Measurements on CuInS2 (P-4m2) find a = 3.932, c = 5.498 Å (single crystal, single-crystal X-ray diffraction). According to PBEsol, CuAu-ordered CuInS2 [P-4m2] has an a of 3.904 Å and a c-axis lattice parameter of 5.451 Å. According to PET-MAD-S 1.6 (machine-learned potential), SiGe3P4Br4 [C2, monoclinic] (remark: doubtful: it includes the strain energy of another functional's geometry) has an E_mix (ref. SiPBr and GePBr, both Ima2) of -22.20 meV atom⁻¹. In experiments on GaS (P63/mmc), the ionisation energy is 6.5 eV. At the PBE+D3(BJ) level, a free-standing 2D crystal of gallium monosulfide [R-3m, rhombohedral] (1 layer) shows an ionization energy of 6.24 eV. According to r2SCAN, a V_Ti^{×} center in ordered Hf0.5Ti0.5O2 [P2_1/m, monoclinic] (24-atom cell) has a net spin magnetization integrated over the cell of 2 μB and a highest spin moment of any atom of 0.771 μB. According to r2SCAN, Mn substituting for Mo in WMo2TaN4 [P-6m2] (1 in 8) has an electronic density of states near the Fermi level (within about 0.4 eV) of 0.295 states/eV per atom, a spin polarisation near the Fermi level of 0.43 %, a net spin magnetization integrated over the cell of 2.568 μB and a highest spin moment of any atom of 3.583 μB. According to r2SCAN, In2Ga2PAs3 [R3m, rhombohedral] has a computed lowest direct bandgap of 0.347 eV. According to PBEsol, the (10-10) facet of ordered Si0.5Ge0.5 [R-3m, rhombohedral] (3.4 Å film, hydrogen-capped) has an E_vac − E_CBM of 2.94 eV. According to PBE, OsRuFe6C8 [R3] (remark: doubtful: the gap is so narrow that the bands may be inverted) has an effective mass of electrons of 1.25 mₑ. At the PBE+rVV10L level, the (110) facet of VFeCoAl [F-43m, cubic] (7.9 Å film) (remark: doubtful: it includes the strain energy of another functional's geometry) shows a surface energy γ of 2.60 J/m2. According to PBE+D3(BJ), a free-standing 2D crystal of yttrium tritelluride [Cmcm, orthorhombic] (1 layer) has an avg. NN distance rNN of 3.096 Å, a thickness between the outermost atoms of 9.039 Å and an a of 4.290 Å. According to PBEsol, RuOs3GeSn3 [P1, triclinic] has an avg. distance from Os to its 13 NNs of 2.914 Å. At the PBE level, the (110) facet of L10 NiPt (9.6 Å film) shows an E_vac − EF of 5.28 eV. At the PBEsol level, Mg2SiGeO6 [Cm, monoclinic] shows an effective mass of electrons of 0.40 mₑ. At the PBEsol level, a N_i^{×} center in ScGaAlN3 [P3m1, trigonal] (36-atom cell) shows a net spin magnetization integrated over the cell of 1 μB and a highest spin moment of any atom of 0.209 μB. At the EAM (force field) level, TaWMo2 [Fm-3m, cubic] shows a volume of 16.3 Å³ per atom. According to LDA, the (010) facet of TiTaAl4 [Amm2, orthorhombic] (7.7 Å film) has an E_vac − EF of 4.55 eV.